DFT results

According to PET-OMat-S (machine-learned potential), Cd3S2Se (P-3m1) has an elastic constant C44 of 33.42 GPa, a Poisson's ratio (Hill average) of 0.291, a longitudinal speed of sound in a polycrystal of 4.240 km/s, a transverse speed of sound in a polycrystal of 2.301 km/s and an elastic Debye temperature of 273.7 K. According to r²SCAN, SiGe5N8 (No. 82) (+2% biaxial (001) strain at constant perpendicular cell length) has a theoretical band gap of 1.95 eV. At the PBE+D3(BJ) level, WMoS3Te (No. 156) ((0001) biaxial strain, ε = +1.5%) shows a lowest optical phonon at the zone centre (negative if imaginary) of 33.41 cm⁻¹. At the DFT-LDA level, Mg4SSeTe2 (P3m1) shows a volume of 28.4 Å³/atom. According to HSE06@PBE, In3AlN4 (indium aluminum nitride) (No. 8) ((001) biaxial strain, ε = -1.5%) has a theoretical band gap of 1.38 eV. At the GW (G0W0@PBE) level, RbNaH2O2 (No. 6) shows a theoretical smallest direct gap of 5.267 eV. At the HSE06@PBE level, BaPbSn2O6 (barium lead tin oxide) (No. 123) shows a theoretical smallest direct gap of 2.885 eV. According to MS2, RuNi3Ge2Si2 (No. 6) has a density of states within about 0.2 eV of the Fermi level of 0.226 states/eV per atom. At the GGA-PBE level, Eu2SeTe (No. 166) ((0001) biaxial strain, ε = +0.8%) shows a theoretical band gap of 0.00 eV. According to GGA-PBEsol, CuAu-I-type Ga2AsSb has an elastic constant C44 of 43.96 GPa, a Poisson's ratio (Hill average) of 0.252, a Vickers hardness (empirical estimate) of 5.272 GPa, a longitudinal speed of sound in a polycrystal of 4.392 km/s, a transverse speed of sound in a polycrystal of 2.530 km/s and an elastic Debye temperature of 283.9 K. According to GGA-PBE, RbKCl2 (rubidium potassium chloride) (No. 123) (-2.4% [001] uniaxial strain) has a volume of 29.5 Å³/atom. According to CHGNet 0.3.0+D3(BJ) (machine-learned potential), a sheet of AlSe (-0.75% uniaxial strain along a shortest lattice vector) has an energy relative to the unstrained cell of 0.147 meV/atom and a uniaxial stress, positive in tension of -0.199 N/m. According to HSE, Ge7Si (No. 38) has a theoretical smallest direct gap of 0.860 eV. At the PET-OMat-S (machine-learned potential) level, MgZnTe2 (magnesium zinc telluride) (No. 1) (Cm chemical order, 58% hetero-pairs) shows a volume of 32.0 Å³/atom. According to GGA-PBEsol, delafossite AgInO2 (No. 166) ((10-10) biaxial strain, ε = -1.2%) has a volume of 14.5 Å³/atom. In experiments on unstrained AgInO2 (R-3m), the volume is 14.63 Å³/atom (diffraction). At the rev-vdW-DF2 level, GePb2C3 (No. 156) shows a volume of 16.5 Å³/atom. According to GGA-PBEsol, Al5Cl9 (aluminum chloride) (No. 167) (at a pressure of 6 GPa) has a mean electron mass of 0.44 m_e. According to PET-OMAD-S (machine-learned potential), the Ta-W-Mo compound TaWMo6 (No. 6) ((001) biaxial strain, ε = +0.5%) has a volume of 15.7 Å³/atom. At the HSE level, a nanosheet of SrSnSe2Te (remark: doubtful: this k-mesh is coarse for a metal) shows a work function of 5.55 eV. According to GGA-PBE, HfSiC2 (No. 156) (remark: doubtful: it includes the strain energy of another functional's geometry) has an energy of formation of -0.10 eV/atom. According to PET-OMat-S (machine-learned potential), Rb2Mg2SbBi (No. 99) has an elastic constant C44 of 9.76 GPa. According to MS2, BiSbS3 (R3m) has a theoretical band gap of 0.48 eV. According to SCAN, WCrO6 (tungsten chromium oxide) (No. 123) has a net moment of 0.00 μB/atom. According to r²SCAN, Cd4SnS3Te2 (I4mm) (at 1 GPa) has a volume of 24.2 Å³/atom.